DFT results

alabandite (manganese(II) sulfide) | r2SCAN meta-GGA (remark: not the ground state) | net magnetization: 2.49 μB/atom
HgCr2S4 (Fd-3m), -1% uniaxial strain along [001] | DFT (PBEsol) | net magnetization: 0.85 μB/atom [expt.: unstrained HgCr2S4 (Fd-3m): saturation moment per atom = 0.8571 μB (2 K, SQUID magnetometry)]
RuCo₁₁ (Pmm2), (001) biaxial strain, ε = -1% | r2SCAN meta-GGA | net magnetization: 1.65 μB/atom
Na₆Ni₅Ag₂O₁₀ (Cm) | r2SCAN meta-GGA | net magnetization: 0.26 μB/atom
Mn₂NiAuSb₂ (R3m), at 8 GPa | LAK | net magnetization: 1.50 μB/atom
Ti₃CrMo₂N₆ (P-6), +1.5% biaxial (0001) strain at constant perpendicular cell length | DFT (PBEsol) | net magnetization: 0.04 μB/atom
VSeO4 (P21/c), spins ferromagnetic | mBJ | net magnetization: 0.17 μB/atom
MnRhNiGe (F-43m), lattice parameters set to MnRhNiSn values | DFT (PBEsol) | net magnetization: 1.09 μB/atom